DFT results

* Zn2Hg4Se5Te (P3m1), +3% biaxial strain in the (10-10) plane, other dimensions held: GGA-PBEsol total energy per atom referenced to zero strain 16.98 meV per atom, average of the two in-plane principal stresses (tension taken as positive) 3.097 GPa
* Ga2AlAs3 (P-3m1): rSCAN volume 18.7 Å³ per atom
* As1 B1 N4 Si1 (R3, rhombohedral): GGA-PBEsol elastic modulus C13 103.3 GPa, elastic modulus C33 306.7 GPa, elastic modulus C44 22.56 GPa, isotropic Poisson ratio (VRH) 0.344
* Ag1 Sn2 (Fm-3m, cubic): HISS calculated Eg 0.00 eV
* Br1 Cd1 Cl2 K1 (P4/mmm, tetragonal): DFT-LDA volume 28.1 Å³ per atom
* Ca1 Ga1 In1 S4 (P4/nbm, tetragonal): GGA-PBEsol (remark: without LO-TO splitting) highest-frequency Γ mode without LO–TO splitting 378 cm⁻¹
* hcp Ba (P6_3/mmc, hexagonal): GGA-PBEsol volume 57.8 Å³ per atom [lab value: Ba (Im-3m): volume 62.50 Å³/atom (5 K, diffraction)]
* Co1 Ir3 (Pm-3m, cubic): r²SCAN (remark: doubtful: a missing or small moment may come from starting with too little spin, or none) D(E) averaged from about 0.2 eV below to about 0.2 eV above EF 1.366 states/eV per atom, avg. Fermi velocity vF 3.947 10⁵ m/s, Drude plasma energy ħω_p averaged over directions 8.546 eV, product of resistivity and electron mean free path, averaged over directions 3.995 10⁻¹⁶ Ω m²
* Ru (Cmcm, orthorhombic): vdW-DF-C09 volume 13.4 Å³ per atom [lab value: Ru (P63/mmc): volume 13.55 Å³/atom (diffraction)]
* Cu2 Li1 S4 Sb1 (I-42m, tetragonal): r2SCAN+D4 electron effective mass 0.16 mₑ
* Ga2 S4 Sb1 (I4/m, tetragonal): r²SCAN lowest ω_opt(Γ) (< 0 if imaginary) -37.09 cm⁻¹
* B19 MoPt: PBEsol+DMFT largest local d moment surviving at long times in the paramagnet 0.076 Bohr magnetons, largest unscreened (instantaneous) d-shell local moment 1.755 Bohr magnetons, QP mass enhancement 1.084